Simulation summary

Compound; Symmetry; Case; Method; Remark; Bulk modulus [GPa]; experiment
Cd1 Co1 O2; P4/mmm, tetragonal; -; CHGNet 0.3.0 (machine-learned potential); not the ground state; 165; -
Cr1 Fe2 O4; Imma, orthorhombic; -; MACE-MPA-0 (machine-learned potential); -; 156; -
face-centered cubic Ag; -; -; PBE; -; 92; bulk modulus 101 GPa (fcc, 298 K)
Pt1 Si1 Zr1; F-43m, cubic; -; PBE; -; 155; -
S1 Sn6; P-31c, trigonal; -; GFN1-xTB (tight binding); -; 134; -
ordered Cd0.6Hg0.2Zn0.2Se; Cm, monoclinic; -; MACE-MPA-0 (machine-learned potential); -; 42; -
Ag1 Cs2 F6 Ga1; Fm-3m, cubic; -; MACE-MPA-0 (machine-learned potential); -; 38; -
ordered BaZr0.5Ti0.5O3; P4mm, tetragonal; -; rigid-ion Morse (force field); doubtful; 171; -
In3PSb2; Cmcm; -; MACE-MPA-0 (machine-learned potential); -; 41; -
ordered Cd0.5Zn0.5SiO3; C2/c, monoclinic; -; SevenNet-0 (machine-learned potential); -; 80; -
face-centered cubic Ir; -; -; LDA; -; 404; bulk modulus 360 GPa (fcc, powder, 298 K, XRD compression EoS fit)
C2 N3 Ti4 V1; R3m, rhombohedral; -; PET-MAD-S 1.6 (machine-learned potential); -; 255; -
fcc Ti; -; -; SevenNet-l3i5 (machine-learned potential); -; 111; Ti (hcp, P63/mmc): bulk modulus 110 GPa
rock-salt VC; -; -; LDA; -; 339; -
Ni1 Pt1 Te2; R3m, rhombohedral; -; LDA; -; 75; -
Li3AgAuH5; Imm2; -; PBE+D3(BJ); -; 42; -
In4GaAlSb6; Cm; -; PET-OMat-S+D3(BJ) (machine-learned potential); -; 45; -
Al2 As3 Ga1; I-4m2, tetragonal; -; GFN1-xTB (tight binding); -; 63; -
B2 MgY; Pm-3m, cubic; starting from the CsCl-type structure; RPBE; -; 40; bulk modulus 42 GPa (Voigt average from measured stiffnesses)
cubic diamond (C); -; -; r2SCAN; -; 451; bulk modulus 441.8 GPa (diamond, single crystal, ultrasonic measurement)
Sb4S3Te3; R3m; -; MACE-MPA-0+D3(BJ) (machine-learned potential); -; 36; -
YPb3; Pm-3m; -; PET-MAD-S 1.6 (machine-learned potential); -; 52; -
delta′-NbN; P63/mmc; -; PBE; -; 304; NbN (hexagonal epsilon-NbN, P63/mmc): bulk modulus 373.3 GPa (ceramic, 300 K, ultrasonic interferometry)
LiRhO2; R-3m; on the lattice of LiCoO2; PBEsol; -; 263; -